Simulation summary

Mg₂Pt₂AlGa intermetallic (P-3m1, no. 164), superlattice with a 2 + 2 repeat by HSE12 => calculated band gap 0.00 eV
Y₂Si₃Ge₃ (C2/m, no. 12), superlattice with a 2 + 2 repeat by r2SCAN+SOC => density of states within about 0.4 eV of the Fermi level 0.327 states/eV per atom
ZnCdC2N4 (R-3m), 1 + 1 superlattice by DFT-PBEsol => shear modulus (Hill average) 23.86 GPa, Young's modulus (Hill average) 66.69 GPa, elastic constant C11 120.4 GPa, elastic constant C12 75.53 GPa, elastic constant C13 86.54 GPa, elastic constant C33 335.3 GPa
AlB2-type zirconium diboride (P6/mmm, no. 191) by TM => volume 10.1 Å³/atom [expt.: volume 10.18 Å³/atom (diffraction)]
Ca2Sn4Se3S3 (P2/c), 2 + 2 superlattice by HLE17 => electron effective mass 0.28 m_e
Pd3CuAgSb (Pmmm), 1 + 1 superlattice by vdW-DF2 => density of states within about 0.4 eV of the Fermi level 0.388 states/eV per atom
gamma-molybdenum monocarbide (P-6m2, no. 187) by DFT-PBEsol => volume 10.1 Å³/atom
Zr₆CdIn intermetallic (Pm-3, no. 200), superlattice with a 1 + 1 repeat by DFT-r2SCAN (remark: doubtful: the average over energy may be far from the value at the Fermi level itself, and can even change the other way) => density of states within about 0.4 eV of the Fermi level 0.884 states/eV per atom
BaSrNi6 (R-3m), 2 + 2 superlattice by DFT-PBEsol (remark: doubtful) => magnetic moment 0.02 μB/atom
MgAlGaSe₄ (magnesium aluminum gallium selenide) (P2, no. 3), superlattice with a 2 + 2 repeat by SCAN (remark: doubtful) => hole mass (harmonic mean over directions) 1.051 m_e
Pt2Pd2Ni2AlGa (Pmmm), 2 + 2 superlattice by PET-OMat-S (machine-learned potential) => volume 13.8 Å³/atom
FePtMn₂Co₂Ni₂ (Amm2, no. 38), superlattice with a 1 + 1 repeat by DFT-r2SCAN => density of states within about 0.4 eV of the Fermi level 0.732 states/eV per atom, spin polarisation near the Fermi level -45.94 %, largest spin moment on one atom 3.520 μB
Ti₆SnGeN₂ (C2/m, no. 12), superlattice with a 2 + 2 repeat by DFT-HSE06 => formation energy -1.13 eV/atom
montroydite (mercury oxide) (Pnma, no. 62) by HSE06+D3(BJ) => median energy of the optical transitions 6.922 eV
MgZnC (magnesium zinc carbide) (P3m1, no. 156), superlattice with a 3 + 3 repeat by DFT-PBEsol => formation energy 0.44 eV/atom
HfVNi₂Ge₂ (hafnium vanadium nickel germanide) (Pmm2, no. 25), superlattice with a 1 + 1 repeat by DFT (LDA) => density of states within about 0.4 eV of the Fermi level 0.715 states/eV per atom, largest spin moment on one atom 0.000 μB